When 500 °C-grown AlSb + 50% GaSb alloy (anion share 0.55, Zn dopant at 10^17.6 atoms/cm³) is calculated with our DFT code (r2SCAN), the log10 of the p-type carrier density in 1/cm³ is 17.53 and the supersaturation in energy terms is -0.914 eV.

When zircon-type ScPO4 is calculated with DFT-r2SCAN, the enthalpy of formation is -3.17 eV per atom.

When Hf2S (P6_3/mmc) is calculated with DFT-r2SCAN, the ρ_calc is 11.26 g/cm3, the decomposition energy (negative if stable) is 119 meV/atom, the atomization energy per atom is 6.28 eV per atom and the electronic density of states at the Fermi level N(E_F) is 0.80 per eV per atom. Measurements on it find a density of 11 g/cm³ (x-ray).

We ran r2SCAN+rVV10 on the (010) facet of Yb3SiO (Pnma) and found that its γ_surf is 1.12 J m-2.

When ThGe(PO4)2 (Pc) (spin polarisation off) is calculated with DFT-r2SCAN, the ρ_calc is 5.41 g/cm3 and the atomization energy per atom is 5.97 eV per atom.

When zinc-blende CdTe (F-43m) is calculated with r2SCAN+rVV10, the average volume per atom is 34.6 Å³/atom. When CdTe (F-43m) is measured, the volume is 34.01 Å³/atom (diffraction).

We ran DFT-r2SCAN on PaPd2Bi (Fm-3m) (remark: the magnetic order is undecided) and found that its net magnetization is 0.00 Bohr magnetons per atom.

When the (0001) facet of NaW4P5 (P6_3/mmc) is calculated with DFT-PBE, the γ_surf is 0.65 J m-2.

We ran HSE (32% exact exchange) defect energies with charge neutrality on Si-doped AlGaN (88.5% Al, [Si] = 10^17.5 cm⁻³) grown at 1300 °C with Δμ(N) = −1 eV and found that its base-10 logarithm of the conduction-band electron density in cm⁻³ is 17.11, its base-10 logarithm of the number of fixed negative charges per cubic centimeter is 16.96 and its thermodynamic supersaturation of the donor impurity is -0.107 eV.

We ran DFT-r2SCAN on Sc3IrGa3Si2 (P-62m) and found that its net magnetization is 0.00 Bohr magnetons per atom.

When Si: the Si(001) surface with 3 O and 3 H added, structure 6bb401 is calculated with DFT-r2SCAN, the energy difference ΔE with respect to the starting configuration is -4.00 eV.

When Na2GeTeO6 (R3) is calculated with DFT-r2SCAN, the self-trapped hole (STH) binding energy is 1.01 eV and the hole polaron level depth (ε_pol − E_VBM) is 2.75 eV.

We ran our DFT code (r2SCAN) on In-doped Si (10^18 cm⁻³) grown at 900 °C and found that its log10 of the p-type carrier density in 1/cm³ is 17.69, its log10 of the solubility limit in cm⁻³ is 17.23 and its supersaturation in energy terms is 0.184 eV.

We ran VASP (PBE, half hole) on a surface of H3CO–Si(O)(O)–Si–OH dimers at a strain of +1% and found that its O 1s XPS peak shift is 0.41 eV and its Si 2p XPS shift of the left-hand atom is 2.54 eV.

When Re53Sn (R32) is calculated with DFT-PBEsol, the net magnetization is 0.00 Bohr magnetons per atom.

When Cs2Pt3Si4 (Ibam) (spin polarisation off) is calculated with r2SCAN+rVV10, the ρ_calc is 6.92 g/cm3, the atomization energy per atom is 4.77 eV per atom and the electronic density of states at the Fermi level N(E_F) is 0.13 per eV per atom.